First-principles data

At the PBE level, YLuAl2O6 (space group Pmma) shows a volume of 10.2 Å^3/atom.
According to GFN1-xTB (tight binding), 10H-SiC (space group P3m1) (-1% uniaxial strain along [1-100]) has a volume of 11.2 Å^3/atom. Experiment gives unstrained SiC (P3m1) a volume of 10.34 Å³/atom (diffraction).